First-principles data

compound  symmetry  case  theory  result  measured
ScIn3GaN5(11-20) surface  R3m  3.4-Å-thick slab  HSE06  surface energy 1.21 J/m²  -
Mo4Cr3  I4/mmm  Sb substituting for Cr (8-fold site), 1 in 15  rMS-RPBEl  density of states within about 0.4 eV of the Fermi level 0.729 states/eV per atom  -
KTlCl2  R-3m  neutral Cu in an interstitial position, calculated in a cell of 28 atoms  MS-PBEl  calculated widest gap near the Fermi level 2.813 eV; calculated gap between filled and empty levels 0.000 eV  -
cristobalite-like GeSe2  I-42d  Ge-site Zn, Zn doping level: 25%  HSE06  calculated widest gap near the Fermi level 1.497 eV; calculated gap between filled and empty levels 1.497 eV  undoped GeSe2 (P21/c): band gap 2.74 eV (at an unstated temperature)
FeCo4Al5  P4/mmm  -  r2SCAN  density of states within about 0.2 eV of the Fermi level 0.330 states/eV per atom; spin polarisation near the Fermi level -33.76 %; largest spin moment on one atom 0.494 μB  -
Cd5S3SeTe(100) surface  Imm2  6.4-Å-thick slab  HSE06  calculated smallest direct gap 1.943 eV  -
Mg4Sc3Ag  P4/mmm  Sc-site Cd (14-fold site), substitution level 1/12  PBEsol  substitution energy -0.20 eV  -
Ca6Ir6AlGa2  Immm  -  HSE06  calculated band gap 0.00 eV  -
V5WRu4(110) surface  P4/mmm  8.5-Å-thick slab  BEEF-vdW  work function 4.87 eV  -
HfTiSSe3  P3m1  -  LDA  density of states within about 0.4 eV of the Fermi level 0.340 states/eV per atom  -
Zr4Ag3  I4/mmm  -  PET-MAD-S 1.6 (machine-learned potential)  elastic constant C44 67.92 GPa; Poisson's ratio (Hill average) 0.320; longitudinal speed of sound in a polycrystal 4.351 km/s; transverse speed of sound in a polycrystal 2.240 km/s; elastic Debye temperature 271.9 K  -
Ca2PtAu  P4/mmm  -  PBEsol  formation energy -0.79 eV per atom  -